{"formula": "K2PdC2", "sg": "P-3m1", "xc": "rMGGAC", "calculated bandgap energy [eV]": 1.60, "experiment": "optical gap 2.55 eV (at the absorption edge's inflection point, at an unstated temperature, by diffuse reflectance, on a powder)"}